{"formula": "ramsdellite manganese dioxide", "sg": "No. 62", "case": "(1 0 0) surface plane, 13.6 Å thick", "xc": "PBE+U", "remark": "not the ground state", "WF [eV]": 7.12, "experiment": "MnO2 (β, P42/mnm): work function = 5.38 eV (pyrolytic, high vacuum after heat treatment)"}
{"formula": "barium pernitride", "sg": "No. 15", "case": "(0 1 0) surface plane, 8.7 Å thick", "xc": "optB88-vdW", "WF [eV]": 1.66}
{"formula": "corundum-type indium oxide", "xc": "MACE-MPA-0+D3(BJ) (machine-learned potential)", "mean atomic volume [Å3/atom]": 13.0, "experiment": "volume = 12.61 Å³/atom (diffraction)"}
{"formula": "HInO₂", "sg": "No. 31", "case": "(1 0 0) surface plane, 4.9 Å thick", "xc": "GGA-PBEsol", "ionization potential [eV]": 6.12}
{"formula": "ZrTi₂", "sg": "No. 191", "case": "neutral Ti-on-Zr antisite, 36-site supercell, μ_Zr at the Zr-rich limit", "xc": "GGA-PBEsol", "defect formation enthalpy ΔHf [eV]": -0.02}
{"formula": "ordered Sn₀.₅Ge₀.₅Sb₂Te₄", "sg": "No. 8", "case": "two-dimensional structure, thickness 1 layer", "xc": "r²SCAN", "remark": "doubtful", "ionization potential [eV]": 5.06}
{"formula": "SnGeSi6", "sg": "Amm2", "xc": "PET-OMat-S (machine-learned potential)", "mean atomic volume [Å3/atom]": 22.4}
{"formula": "L10 PdNi", "case": "(1 1 0) surface plane, 7.5 Å thick", "xc": "r²SCAN+rVV10", "mean density of states in a window of roughly ±0.2 eV centred on EF [states/eV per atom]": 1.179, "spin polarisation in the vicinity of the Fermi level [%]": -74.62, "largest local magnetic moment (spin contribution) [Bohr magnetons]": 1.065}
{"formula": "Cr2In", "sg": "I4/mmm", "case": "(110) surface, 4.3 Å film", "xc": "r²SCAN+rVV10", "mean density of states in a window of roughly ±0.2 eV centred on EF [states/eV per atom]": 0.756}
{"formula": "gold", "sg": "No. 225", "xc": "GGA-PBE", "mean density of states in a window of roughly ±0.4 eV centred on EF [states/eV per atom]": 0.318, "isotropic shear modulus μ (Hill approximation) [GPa]": 20.46, "isotropic Young's modulus in the Voigt–Reuss–Hill (VRH) scheme [GPa]": 58.64, "C11 [GPa]": 161.2, "C12 [GPa]": 137.2, "C44 [GPa]": 29.22, "experiment": "shear modulus = 27 GPa, Young's modulus = 81 GPa (fcc, 293 K), C11 = 186 GPa (fcc, single crystal, 298 K), C12 = 162.98 GPa (single crystal, 296.5 K), C44 = 42 GPa (fcc)"}
{"formula": "NbWCN", "sg": "No. 8", "case": "(0 1 0) surface plane, 7.3 Å thick", "xc": "CHGNet 0.3.0 (machine-learned potential)", "surface energy per unit area [J m-2]": 1.74}
{"formula": "galena (PbS)", "sg": "Fm-3m", "case": "(110) surface, 4.2 Å film", "xc": "HSE06@PBE", "calculated direct gap Eg,dir [eV]": 2.598, "experiment": "bulk PbS (rocksalt, Fm-3m): smallest direct gap = 0.41 eV (300 K)"}
{"formula": "layered LiRhO₂", "xc": "GGA-PBE", "direction-averaged optical dielectric constant": 7.398, "n_avg (long-wavelength limit, mean over directions)": 2.720}
{"formula": "Ca₃Zn₃B₂N₆", "sg": "No. 107", "xc": "GGA-PBE", "remark": "doubtful: the cell and its end members may not have kept one structure", "Ca₃BN₃–Zn₃BN₃ mixing energy (P4/mmm endmembers as reference) [meV per atom]": 25.71}
{"formula": "HfTi₂Nb₃C₃N₃", "sg": "No. 8", "xc": "PW91", "mean density of states in a window of roughly ±0.4 eV centred on EF [states/eV per atom]": 0.324}
{"formula": "Be₂LaYO₅", "sg": "No. 9", "xc": "GGA-PBEsol", "average distance d_avg from Y to the 6 nearest atoms [angstrom]": 2.332}
{"formula": "MnP-type PdGe", "sg": "Pnma", "case": "(001) surface, 12.7 Å film", "xc": "GGA-PBE", "surface energy per unit area [J m-2]": 1.20}
{"formula": "ordered Cd₀.₅Zn₀.₅Sn₀.₅Ge₀.₅O₃", "sg": "No. 146", "xc": "GGA-PBE", "C33 [GPa]": 26.66, "C44 [GPa]": 16.83, "frequency of the highest optical mode at Γ in the computed cell [1/cm]": 614.7, "CdZnSn₂O₆–CdZnGe₂O₆ mixing energy (R3 endmembers as reference) [meV per atom]": 4.889, "ν_VRH": 0.127, "longitudinal sound speed in the polycrystalline material [km s⁻¹]": 3.606}
{"formula": "Cs₃VCr₂F₁₂", "sg": "No. 38", "xc": "GGA-PBEsol", "calculated band-gap energy [eV]": 0.00}
{"formula": "Ta3Sb", "sg": "Pm-3n", "xc": "SevenNet-0 (machine-learned potential)", "longitudinal sound speed in the polycrystalline material [km s⁻¹]": 4.676, "transverse elastic wave velocity in the polycrystal [km s⁻¹]": 2.304, "Debye temperature from elastic constants [K]": 290.5}
{"formula": "ordered TiSi₀.₇₅Ge₀.₂₅", "sg": "No. 69", "xc": "PET-MAD-S 1.6 (machine-learned potential)", "bulk modulus [GPa]": 130}
{"formula": "Ga₄B₂P₅Sb", "sg": "No. 156", "case": "Ga-site Hg (site 2 of 4), 1/16 substitution", "xc": "GGA-PBE", "remark": "doubtful", "ΔE_sub [eV]": 1.74}
{"formula": "VCrAs2", "sg": "Pmc21", "case": "(010) surface, 12.3 Å film", "xc": "r²SCAN", "WF [eV]": 3.42}
{"formula": "ordered Mg₀.₂₅Cd₀.₂₅Hg₀.₂₅Zn₀.₂₅Te", "sg": "No. 82", "xc": "GGA-PBEsol", "remark": "doubtful: it includes the strain energy of another functional's geometry", "MgCd₂ZnTe₄–MgHg₂ZnTe₄ mixing energy (I4̄ endmembers as reference) [meV per atom]": 0.538}